{"formula": "Y2Pt2Te", "sg": "P-6m2", "xc": "HSE06", "V/N [Å³/atom]": 25.8}
{"formula": "zirconium digermanide", "sg": "Fddd, no. 70", "measured": "ZrGe2 (Cmcm): volume = 17.78 Å³/atom (diffraction)", "xc": "HSEsol+SOC", "V/N [Å³/atom]": 17.5}
{"formula": "nitrogen", "sg": "C2/c, no. 15", "case": "pressurized to 4 GPa", "measured": "N2 (Pa-3) at ambient pressure: highest zone-centre phonon = 2328 cm⁻¹ (Raman)", "xc": "rVV10", "remark": "without LO-TO splitting", "highest optical phonon frequency at Γ [1/cm]": 2324}
{"formula": "Al5W3", "sg": "Pmmm, no. 47", "xc": "TPSS", "N(E) within ~0.2 eV of E_F [states/eV per atom]": 0.487}
{"formula": "CuPbRh2", "sg": "Fm-3m, no. 225", "xc": "r²SCAN", "N(E) within ~0.2 eV of E_F [states/eV per atom]": 0.387, "mean Fermi velocity ⟨v_F⟩ [10⁵ m/s]": 5.292}
{"formula": "BeCu2F8Mg", "sg": "P-1, no. 2", "xc": "SevenNet-l3i5 (machine-learned potential)", "V/N [Å³/atom]": 10.6}
{"formula": "CdMgSTe", "sg": "R3m, no. 160", "xc": "PET-OMAD-S (machine-learned potential)", "G_VRH [GPa]": 14.04, "Young's modulus (Voigt–Reuss–Hill average) [GPa]": 38.13, "stiffness matrix element C11 [GPa]": 70.23, "stiffness matrix element C12 [GPa]": 35.75, "stiffness matrix element C13 [GPa]": 29.42, "stiffness matrix element C33 [GPa]": 73.20}
{"formula": "Pb3ZnS3Te", "sg": "R3m", "xc": "HISS", "computed band gap [eV]": 1.32}
{"formula": "InPdZr6", "sg": "Pm-3, no. 200", "xc": "vdW-DF-cx", "V/N [Å³/atom]": 20.8}
{"formula": "Cu3SbS4", "sg": "P-43m", "measured": "Cu3SbS4 (I-42m): formation enthalpy = -200 kJ/mol, or -0.259 eV/atom (298 K, EMF)", "xc": "r²SCAN", "formation enthalpy [eV/atom]": -0.33}
{"formula": "InLaSi2", "sg": "P-3m1, no. 164", "xc": "RPA@r2SCAN", "formation enthalpy [eV/atom]": -0.36}
{"formula": "Rh3Cu6In2Sn", "sg": "C2/m", "xc": "PBEsol", "computed band gap [eV]": 0.00}
{"formula": "Ni2SiO4", "sg": "Fd-3m", "case": "-1.6% biaxial strain in the (110) plane", "xc": "Hartree-Fock", "wavenumber of the lowest-lying optical phonon at the Brillouin zone centre (negative if imaginary) [1/cm]": 163.4}
{"formula": "Cs3AuO", "sg": "Pm-3m", "xc": "LDA", "wavenumber of the lowest-lying optical phonon at the Brillouin zone centre (negative if imaginary) [1/cm]": -62.90}
{"formula": "O6SiSn2Zr", "sg": "R3, no. 146", "xc": "vdW-DF-cx", "electron effective mass m* [m_e]": 1.01}
{"formula": "CoSi2Zr2", "sg": "C2/m, no. 12", "case": "ε_[010] = +1.6%, uniaxial", "xc": "r²SCAN", "wavenumber of the lowest-lying optical phonon at the Brillouin zone centre (negative if imaginary) [1/cm]": 125.5}
{"formula": "BNiRh2Sc", "sg": "P4/mmm, no. 123", "xc": "MS2", "remark": "doubtful: it includes the strain energy of another functional's geometry", "formation enthalpy [eV/atom]": -0.64}
{"formula": "HfNbP2", "sg": "R3m", "xc": "MACE-MPA-0 (machine-learned potential)", "formation enthalpy [eV/atom]": -1.04}
{"formula": "CuO8W2Y", "sg": "P-1, no. 2", "xc": "GW (G0W0 from HSE06)", "computed band gap [eV]": 2.65}
{"formula": "CdSn4Te5", "sg": "I4, no. 79", "xc": "SevenNet-l3i5 (machine-learned potential)", "K_0 [GPa]": 35}
{"formula": "ordered In0.25Al0.75Sb", "sg": "P3m1, no. 156", "case": "(11-20) in-plane biaxial strain of +2%", "xc": "HSE06", "remark": "without LO-TO splitting", "highest optical phonon frequency at Γ [1/cm]": 316}
{"formula": "CsRbCdSnCl6", "sg": "R3", "xc": "LDA", "computed smallest direct gap [eV]": 2.491}
{"formula": "Cu4S3Se3Zr2", "sg": "Cm, no. 8", "case": "(001) in-plane biaxial strain of -3%", "xc": "r²SCAN", "a [Å]": 18.49, "unit-cell parameter b [Å]": 3.697, "cell length c [Å]": 6.875, "ρ_calc [g/cm^3]": 5.474, "mean NN distance [Å]": 2.327, "minimum first-shell distance around S [Å]": 2.246}
{"formula": "spinel CdIn2O4", "sg": "Fd-3m", "case": "+0.5% uniaxial strain along [001]", "measured": "unstrained CdIn2O4 (Fd-3m): volume = 13.75 Å³/atom (diffraction)", "xc": "PBE0", "V/N [Å³/atom]": 13.9}